## tetragonal Au1 Mo2 Ti1 (P4/mmm)
DFT-r2SCAN results
K0: 204 GPa

## orthorhombic Mo1 Zn1 (Amm2)
r2SCAN+rVV10 results
K0: 165 GPa

## orthorhombic Bi1 La3 Ni1 (Pnma)
DFT-r2SCAN results
K0: 45 GPa

## orthorhombic Cs2 Cu1 Mn1 S2 Se2 (Fdd2)
DFT-r2SCAN results
K0: 18 GPa

## monoclinic Ga1 La2 Ni1 O6 (C2/m)
r2SCAN+U results
K0: 166 GPa

## tetragonal Ge2 Hf2 Ni1 P1 S1 (P4/nmm)
DFT-r2SCAN results
K0: 148 GPa

## rhombohedral copper(II) sulfide (CuS) (R3̄m)
DFT-r2SCAN results
K0: 50 GPa

## beta-Mn-type Mo₃Al₂C
DFT-r2SCAN results
K0: 232 GPa
measured: bulk modulus 221.5 GPa (293 K, synchrotron powder XRD in a diamond anvil cell)